Calculated properties

| formula | symmetry | system | measured | functional | remark | result |
|---|---|---|---|---|---|---|
| Cd2HgS2Se | P1, #1 | - | - | HISS+SOC | - | calculated VBM–CBM gap 1.6 eV |
| WMoS3Te | P3m1, #156 | - | - | r2SCAN | doubtful: it includes the strain energy of another functional's geometry | ΔH_f -0.7 eV per atom |
| Al3Si | Pm-3m | - | - | r2SCAN+D3(BJ) | doubtful | DOS within ~0.2 eV of E_F 0.398 states/eV per atom; Fermi velocity averaged over the Fermi surface 10.45 10⁵ m/s |
| As2OSe2 | C2/m, #12 | - | - | HSE06+D3(BJ) | - | calculated VBM–CBM gap 1.7 eV |
| Ni3Sb | Pm-3m | - | Ni3Sb (Pmmn): volume = 13.02 Å³/atom (diffraction) | HSEsol | - | V/N 12 Å3/atom |
| MgScHf2N | P4/mmm | - | - | HSE06 | without LO-TO splitting | highest phonon wavenumber at q = 0 (without LO–TO splitting) 536 1/cm |
| ScGa2AlN4 (scandium gallium aluminum nitride) | Amm2, #38 | +1.5% uniaxial strain along [100] | - | r2SCAN | - | energy difference ΔE with respect to the unstrained lattice 1.930 meV/atom; σ (uniaxial, tension positive) 3.610 GPa |
| MgCu2SiSe4 | Pmn2_1, #31 | +2.4% uniaxial strain along [010] | - | PBEsol | - | min. optical phonon freq. at Γ (imag. as negative) 40.91 1/cm |
| Al6BAs7 | R3m, #160 | - | - | r2SCAN+D3(BJ)-ATM | - | hole conductivity effective mass (directional harmonic mean) 0.236 mₑ |
| ZrRu3C | Pm-3m | - | - | LDA | - | calculated VBM–CBM gap 0.0 eV |
| rhombohedral graphite (C) | R-3m | at 4.5 GPa | C (diamond, Fd-3m) at ambient pressure: highest zone-centre phonon = 1332.3 cm⁻¹ (triply degenerate, only first-order mode, Raman) | r2SCAN+rVV10 | doubtful: the k-mesh, or the interpolation on it, may be too coarse; without LO-TO splitting | highest phonon wavenumber at q = 0 (without LO–TO splitting) 1603 1/cm |
| Cu5Ag3 intermetallic | Amm2, #38 | - | - | PBEsol | - | B_0 142 GPa |
| Sn3PbSi2 | Imm2 | +2.4% biaxial strain in the (100) plane | - | BEEF-vdW | - | DOS within ~0.2 eV of E_F 0.187 states/eV per atom; energy difference ΔE with respect to the unstrained lattice 7.115 meV/atom; mean biaxial stress (tension positive) 1.358 GPa |
| wurtzite BeSe | - | - | - | PBEsol | - | V/N 17 Å3/atom |
| Hf2ZrCuN | P4/mmm | - | - | PBEsol | - | C33 343.3 GPa; C44 69.89 GPa; orientationally averaged unscreened plasma frequency 4.210 eV; bare in-plane plasma frequency ω_p,ab 4.101 eV; unscreened plasma frequency along c 4.420 eV; mean ρ_0 × λ over crystal directions 13.99 10⁻¹⁶ Ω m² |
| Ca6S5Se | C2/m, #12 | -3% uniaxial strain along [100] | - | r2SCAN | - | min. optical phonon freq. at Γ (imag. as negative) 128.7 1/cm; average electronic part of the relative permittivity 4.712; directionally averaged long-wavelength refractive index 2.171 |
| MgCd2BeSe4 | Pm | - | - | HLE17 | - | calculated VBM–CBM gap 2.2 eV |
| Zr4N (zirconium nitride) | Pm-3m, #221 | - | - | WC | - | DOS within ~0.2 eV of E_F 0.833 states/eV per atom |
| ZnLuGaSe2STe | P1, #1 | - | - | PET-MAD-S 1.6 (machine-learned potential) | - | B_0 32 GPa |
| CuAl3As2S2 | P-4m2, #115 | - | - | LDA | - | m_e* 0.21 mₑ |
| Ta2V2CN3 | Pm, #6 | - | - | r2SCAN | - | ΔH_f -1.1 eV per atom |
| BaMg2Au2 | I4/mmm | - | - | r2SCAN | - | DOS within ~0.2 eV of E_F 0.444 states/eV per atom; orientationally averaged unscreened plasma frequency 4.685 eV; bare in-plane plasma frequency ω_p,ab 4.930 eV; unscreened plasma frequency along c 4.151 eV; mean ρ_0 × λ over crystal directions 16.80 10⁻¹⁶ Ω m²; resistivity–mean free path product in the basal plane 14.77 10⁻¹⁶ Ω m² |
| AgGaGeO4 | I-4 | - | - | MACE-MPA-0 (machine-learned potential) | - | V/N 16 Å3/atom |
| MgZnS2 (magnesium zinc sulfide) | P3m1, #156 | at 2 GPa | - | mBEEF | - | calculated lowest direct band-gap energy E_dir 3.438 eV |
| PoCl | C2/m | +0.75% biaxial strain in the (001) plane | - | rVV10 | - | min. optical phonon freq. at Γ (imag. as negative) 30.13 1/cm |
| Li4Si2SeS5 | P1, #1 | - | - | HSE06 | - | highest Γ-point phonon frequency of the simulation cell 597.3 1/cm; formation energy referenced to the Cc phases of Li2SiSe3 and Li2SiS3 -3.887 meV/atom |
| Ni2CuZn5 intermetallic | I4/mmm, #139 | - | - | r2SCAN+rVV10 | - | DOS within ~0.2 eV of E_F 0.382 states/eV per atom |
| RbCrF6 (rubidium chromium fluoride) | R-3, #148 | -3.6% biaxial strain in the (0001) plane | - | HSE06 | without LO-TO splitting | highest phonon wavenumber at q = 0 (without LO–TO splitting) 686 1/cm |
| L12 MnPt3 | - | +1% biaxial strain in the (111) plane | - | MACE-MPA-0 (machine-learned potential) | - | min. optical phonon freq. at Γ (imag. as negative) 108.3 1/cm |
| LuGa2Ge2 | I4/mmm | on the lattice of LaGa2Ge2 | - | r2SCAN | - | DOS within ~0.2 eV of E_F 0.359 states/eV per atom; orientationally averaged unscreened plasma frequency 7.334 eV; bare in-plane plasma frequency ω_p,ab 8.535 eV; unscreened plasma frequency along c 3.959 eV; mean ρ_0 × λ over crystal directions 10.57 10⁻¹⁶ Ω m²; resistivity–mean free path product in the basal plane 8.155 10⁻¹⁶ Ω m² |
| CsAcTeSe | R3m, #160 | -1% uniaxial strain along [11-20] | - | PBEsol | - | calculated VBM–CBM gap 1.8 eV |
| GaAlN2 | R3m | - | - | RS-DDH+SOC | - | calculated VBM–CBM gap 4.3 eV |